crystal	space group	system	experiment	method	remark	result
VPS4	C2/m	-	-	r²SCAN+rVV10	-	theoretical band gap 0.55 eV
vanadyl molybdate (VMoO₅)	P4/n, No. 85	-	optical gap = 0.9 eV (direct allowed plot, lower of two edges, photoacoustic spectroscopy)	HSE06+D3	-	theoretical band gap 3.25 eV
Sr2TeS	R-3m	-	-	r²SCAN	-	density 4.30 g/cm³; energy above competing phases 42 meV/atom; cohesive energy 4.41 eV/atom
Rh₆RuCr₂W	Amm2, No. 38	-	-	r²SCAN	-	net magnetic moment 0.00 μB per atom
stannous oxide (SnO)	Pmn2₁, No. 31	-	SnO (P4/nmm): volume = 17.48 Å³/atom (diffraction)	r²SCAN+rVV10	-	volume 19.0 Å³ per atom
LiGaSi2O6	C2/c	-	volume = 10.12 Å³/atom (303 K, diffraction)	GGA-PBE	-	volume 10.6 Å³ per atom
V₂RbS₂F	P4/mmm, No. 123	-	-	r²SCAN	-	density 3.71 g/cm³; cohesive energy 4.51 eV/atom
Cu₃Ca₂O₂Cl₄	I4/mmm, No. 139	-	-	r²SCAN+rVV10	-	density 3.94 g/cm³; energy above competing phases 104 meV/atom; cohesive energy 4.24 eV/atom
potassium aluminium hydride (KAlH₄)	I4₁/a, No. 88	-	KAlH4 (Pnma): density = 1.24 g/cm³	r²SCAN	-	density 1.29 g/cm³; cohesive energy 2.57 eV/atom
Tl₂Cs₃Cl₅	I4/m, No. 87	-	-	r²SCAN+rVV10	-	density 5.22 g/cm³; energy above competing phases 23 meV/atom; cohesive energy 3.23 eV/atom
NaLaTiO4	P4/nmm	-	-	HSE	-	theoretical band gap 4.25 eV
AlRe₂Lu₂	Cmmm, No. 65	-	-	r²SCAN	-	formation energy -0.03 eV per atom
TaLi₇O₆	R3, No. 146	-	-	r²SCAN	-	density 4.22 g/cm³; energy above competing phases 32 meV/atom; cohesive energy 4.95 eV/atom
seleninyl bromide (SeOBr₂)	P1̄, No. 2	-	SeOBr2 (phase not stated): density = 3.38 g/cm³ (298 K)	r²SCAN+D4	-	density 3.80 g/cm³; energy above competing phases 14 meV/atom
Nb₂FeS₄	Cc, No. 9	-	-	r²SCAN+rVV10	-	density 5.13 g/cm³; energy above competing phases 40 meV/atom; cohesive energy 5.52 eV/atom
ZnLaNTe	Pna2₁, No. 33	-	-	r²SCAN	-	formation energy -1.13 eV per atom
ZnBaPH	P4/nmm, No. 129	-	-	r²SCAN	-	density 4.82 g/cm³; energy above competing phases 60 meV/atom; cohesive energy 3.09 eV/atom
TiCrCs₂Cl₆	C2/m, No. 12	-	-	r²SCAN+U	the magnetic order is undecided	net magnetic moment 0.00 μB per atom
Cs4Ni3PdO8	Amm2	-	-	HSE	-	band gap by HSE06 1.76 eV
2H-tungsten(IV) selenide	-	-	-	rev-vdW-DF2	-	net magnetic moment 0.00 μB per atom
thorite (thorium orthosilicate)	-	-	formation enthalpy = -2117.5 kJ/mol (thorite, 298.15 K)	HSE	-	formation energy -3.50 eV per atom
VNbC₂	I4₁/amd, No. 141	nonmagnetic calculation	-	r²SCAN	-	shear modulus 207 GPa; Young's modulus 508 GPa
SbOCl₂	P1̄, No. 2	-	-	r²SCAN+D4	-	formation energy -0.95 eV per atom
caesium beryllium phosphate (CsBePO₄)	F4̄3m, No. 216	-	-	HSE	-	theoretical band gap 7.44 eV